rVV10 predicts that Ga3N2P (R32) has an atomic volume of 20 Å^3/atom.
DFT-HSE06 predicts that carbon (C2/m) has an atomic volume of 6 Å^3/atom. In experiments on C (Fd-3m), the volume is 5.67 Å³/atom (diffraction).
MACE-MPA-0 (machine-learned potential) predicts that Fe7Al (I4/mmm) (ε_biax = +1.2% in the (001) plane) has an atomic volume of 12 Å^3/atom.
PET-OMAD-S (machine-learned potential) gives cation-ordered rock-salt lithium orthoniobate an atomic volume of 9 Å^3/atom. Experimentally, Li3NbO4 (I-43m) has a volume of 9.30 Å³/atom (295 K, diffraction).
DFT-r2SCAN predicts that LaRuIrAsP (C222) has an atomic volume of 19 Å^3/atom.
PET-OMAD-S (machine-learned potential) gives Si2Ge3 (R3m) an atomic volume of 22 Å^3/atom.
DFT-HSE06 predicts that IrIn2 (Fddd) has an atomic volume of 20 Å^3/atom.
rigid-ion Morse (force field) predicts that delafossite copper aluminum oxide (R-3m) (uniaxial strain ∥ [0001]: +2%) has an atomic volume of 10 Å^3/atom. Experimentally, unstrained CuAlO2 (R-3m) has a volume of 10.04 Å³/atom (diffraction).
SevenNet-l3i5 (machine-learned potential) gives Ru4Co5 (I4/mmm) (remark: doubtful: it relaxed to a cell whose proportions differ from the given one's by over 8%) an atomic volume of 12 Å^3/atom.
HSE03 gives fcc lithium an atomic volume of 20 Å^3/atom. In experiments on Li (Fm-3m), the volume is 21.35 Å³/atom (diffraction).
PET-OMAD-S (machine-learned potential) gives CsNa2Cl3 (P-3m1) an atomic volume of 27 Å^3/atom.
MACE-MPA-0 (machine-learned potential) gives Cs3AgGe4 (Pmmn) an atomic volume of 38 Å^3/atom.